Simulation summary

Mn8Co10NiPd (space group No. 139) was studied in r2SCAN, where its total magnetic moment per atom equals 1.9 Bohr magnetons per atom.

Au2CuPbTe4 (space group I-42m) was studied in r2SCAN (remark: doubtful: it includes the strain energy of another functional's geometry), where its formation enthalpy equals -0.1 eV per atom.

Within r2SCAN, Ti3Co7 (space group No. 12) (under 2.5 GPa) is found to have a theoretical energy band gap of 0.0 eV.

WCo2Ni (space group No. 123) was studied in r2SCAN, where its average volume per atom equals 11 A^3/atom.

Within PET-OMAD-S (machine-learned potential), HfV2N2 (space group No. 71) is found to have a formation enthalpy of -1.3 eV per atom.

Pt7Pb (space group Fm-3m) (+1% biaxial strain in the (110) plane) was studied in SevenNet-0 (machine-learned potential), where its ΔE vs. the undeformed cell equals 1.647 meV atom⁻¹ and its avg. in-plane stress (+ = tension) equals 1.629 GPa.

Within PBEsol+DMFT, HfVW2N2 (space group Amm2) is found to have a largest lasting magnetic moment of any d shell in the paramagnetic regime of 0.188 μ_B, a max. instantaneous d moment of 1.789 μ_B and a quasiparticle mass renormalization of 1.104.

Ca2LaPt2PdSn3 (space group Amm2) was studied in r2SCAN (remark: without LO-TO splitting), where its highest-frequency Γ mode without LO–TO splitting equals 200 cm⁻¹.

Within r2SCAN, HfAu4Cd (space group No. 12) (at the lattice parameters of HfAu4Zn) is found to have a θ_D from the mean sound velocity of 215.7 K.

Measurements on unstrained C (diamond, Fd-3m) find a refractive index of 2.42 (average index). Within LDA, 3R graphite (C) (+2% [0001] uniaxial strain) is found to have a power reflection coefficient at 589 nm of 27.87 %, a real part of the complex refractive index at 589 nm of 2.577, an extinction coefficient at 589 nm of 1.224, a real part of the complex refractive index at 193 nm of 0.924 and an extinction coefficient at 193 nm of 0.450.

BaNiSe3 (space group No. 194) was studied in r2SCAN, where its density of states N(E) averaged over approximately E_F ± 0.2 eV equals 0.638 states/eV per atom.

Within HISS, AlB4NP4 (space group No. 160) (under 10 GPa) is found to have a theoretical energy band gap of 0.0 eV.

Measurements on unstrained AlN (P63mc) find a volume of 10.43 Å³/atom (diffraction). AlN (space group No. 225) (+0.75% [001] uniaxial strain) was studied in CHGNet 0.3.0+D3(BJ) (machine-learned potential), where its average volume per atom equals 8 A^3/atom.

Within r2SCAN, La4CoAg2 (space group No. 12) (under 4 GPa) is found to have a theoretical energy band gap of 0.0 eV.

Experiment gives unstrained PtMn (P4/mmm) a band gap of 0 eV (metallic, no gap). Within HSE06, L10 PtMn (+3% biaxial (100) strain at constant perpendicular cell length) is found to have a theoretical energy band gap of 0.0 eV.

Within PBEsol, PtCu5 (space group No. 65) (under 5 GPa) is found to have a θ_D from the mean sound velocity of 355.6 K.